Computed values

formula  space group  system  observed  functional  remark  ω_max(Γ) [1/cm]
germanium carbide  -  two-dimensional crystal, +1.6% uniaxial strain along a shortest lattice vector  -  PBEsol  without LO-TO splitting  851
In2NiO6Ti  P-6m2, No. 187  -  -  PET-OMat-S (machine-learned potential)  without LO-TO splitting  708
ordered ZnSe0.5Te0.5  P3m1, No. 156  -  -  LDA  without LO-TO splitting  222
matlockite-type bismuth oxybromide  -  -0.75% uniaxial strain along [100]  -  MACE-MPA-0+D3(BJ) (machine-learned potential)  without LO-TO splitting  475
ordered Ga0.5Al0.5N  Pmn2_1, No. 31  -  -  PBEsol  without LO-TO splitting  714
ordered ZnS0.25Se0.25Te0.5  P4/mmm, No. 123  -  -  SevenNet-l3i5 (machine-learned potential)  without LO-TO splitting  179
wurtzite zinc selenide  -  -  ZnSe (zinc blende, F-43m): highest zone-centre phonon = 205 cm⁻¹ (powder, 300 K, Raman scattering)  PBEsol  without LO-TO splitting  214
Al7Mg  R-3m, No. 166  -  -  PET-MAD-S 1.6 (machine-learned potential)  without LO-TO splitting  344